Simulation summary

PBEsol run on trigonal FeMnNi9Pt (P3m1, trigonal) (remark: doubtful: it includes the strain energy of another functional's geometry) finished: E_f = -0.05 eV/atom
PBE run on tetragonal Bi2MnSr (P4/nmm, tetragonal) finished: magnetic moment = 0.00 Bohr magnetons per atom
PBE run on rhombohedral ordered Ba2Mg0.5Cd0.5Sn (R-3m, rhombohedral) finished: crystal density = 4.964 g/cm3, mean distance to the closest neighbouring atom = 3.664 Å, length of lattice vector a = 6.022 Å, c-axis lattice parameter = 29.51 Å, average of the 8 shortest interatomic distances from the Mg site = 3.708 Å
HSE06@PBE run on tetragonal Ba2O6PbZr (I4/m, tetragonal), -0.8% (001) biaxial strain finished: computed smallest direct gap = 3.986 eV
EAM (force field) run on rhombohedral Co7Mo3Ti3 (R3m, rhombohedral), -0.75% (11-20) biaxial strain finished: strain energy per atom = 1.311 meV per atom, average in-plane stress (σ_xx + σ_yy)/2 (tensile > 0) = -2.059 GPa
Stillinger-Weber (force field) run on 10H-ZnS (P63mc), +3% biaxial strain in the (10-10) plane finished: strain energy per atom = 10.09 meV per atom, average in-plane stress (σ_xx + σ_yy)/2 (tensile > 0) = 2.804 GPa
optB88-vdW run on rhombohedral Al2NP (R3m, rhombohedral) finished: cell volume per atom = 15.3 Å^3/atom
GW (G0W0@PBE) run on 2H delafossite AlCuO2 finished: computed smallest direct gap = 3.735 eV
LDA run on cubic O2Zr finished: Poisson's ratio from the Hill-averaged bulk and shear moduli = 0.311, polycrystalline longitudinal sound velocity = 8.147 km s⁻¹, transverse wave speed c_T in a polycrystalline solid = 4.269 km s⁻¹, Debye temperature Θ_D from the average sound velocity = 646.6 K [measured: Poisson's ratio 0.31 (cubic, 298 K); O2Zr (phase not stated): longitudinal speed of sound 7020 m/s (ceramic, sample density 5.70 g/cm3), transverse speed of sound 3660 m/s (ceramic, sample density 5.70 g/cm3)]
PET-OMat-S (machine-learned potential) run on tetragonal N8Si5Zr (I-4, tetragonal) finished: Voigt–Reuss–Hill shear modulus = 78.40 GPa, Young's modulus E in the Hill approximation = 210.0 GPa, second-order elastic constant C11 = 277.6 GPa, second-order elastic constant C12 = 230.9 GPa, second-order elastic constant C13 = 171.5 GPa, second-order elastic constant C33 = 270.5 GPa
PBE run on C2NbSb, nanosheet, uniaxial strain of -2.4% in the sheet plane, transverse to the shortest primitive vector (remark: doubtful) finished: CBM depth below vacuum = 5.20 eV
PBE run on hexagonal C4LuRu6Y (P6/mmm, hexagonal), +0.75% (0001) biaxial strain finished: N(E) within ~0.4 eV of E_F = 0.466 states/eV per atom
PBE+D3(BJ) run on monoclinic ordered SnS0.6Se1.4 (Cm, monoclinic), +2.4% (010) biaxial strain finished: strain energy per atom = 6.222 meV per atom, average in-plane stress (σ_xx + σ_yy)/2 (tensile > 0) = 1.636 GPa
r²SCAN run on tetragonal TaTe4 (P4/mcc, tetragonal), -3.6% (001) biaxial strain finished: cell volume per atom = 28.5 Å^3/atom [measured: unstrained TaTe4 (P4cc): volume 28.89 Å³/atom (diffraction)]
PBE+D3(BJ) run on trigonal MoSSe (P3m1, trigonal), -0.5% (0001) biaxial strain finished: length of lattice vector a = 3.195 Å, c-axis lattice parameter = 24.83 Å, crystal density = 6.264 g/cm3, mean distance to the closest neighbouring atom = 2.451 Å, shortest center-to-vertex distance in the Se coordination polyhedron = 2.512 Å, distance from selenium to the furthest atom in its first coordination sphere = 2.521 Å [measured: MoSSe (P3m1): a = 3.25 Å (film, 1 layer, 13 K, STM height profile)]
LDA run on tetragonal O2PbSnTe (I4mm, tetragonal) finished: N(E) within ~0.2 eV of E_F = 0.302 states/eV per atom
r²SCAN run on WVCN (P2/m) finished: crystal density = 11.41 g/cm3, mean distance to the closest neighbouring atom = 2.109 Å, length of lattice vector a = 4.936 Å, b = 2.863 Å, c-axis lattice parameter = 5.372 Å, interaxial angle β in the conventional cell = 90.04 degrees
MACE-MPA-0 (machine-learned potential) run on tetragonal AsCd2RbSe (I-4m2, tetragonal) finished: cell volume per atom = 35.4 Å^3/atom
r²SCAN run on Cd5S3Se2 (R3m) finished: cell volume per atom = 26.7 Å^3/atom
optB88-vdW run on Pt6GeSi2 (P-62m) finished: N(E) within ~0.2 eV of E_F = 0.203 states/eV per atom
PBE run on Sr2HfZrO6 (I4/m) finished: cell volume per atom = 14.1 Å^3/atom
PBEsol run on rhombohedral ordered Sn0.4Si0.6C (R3m, rhombohedral), constrained to the Ge2Si3C5 lattice finished: N(E) within ~0.2 eV of E_F = 0.116 states/eV per atom
PBEsol run on cubic AsInZn (F-43m, cubic) finished: frequency of the lowest Γ-point optical mode (negative values denote imaginary frequencies) = 93.40 1/cm
PBEsol run on Ni (Fm-3m) finished: cell volume per atom = 10.4 Å^3/atom [measured: volume 10.94 Å³/atom (293 K, diffraction)]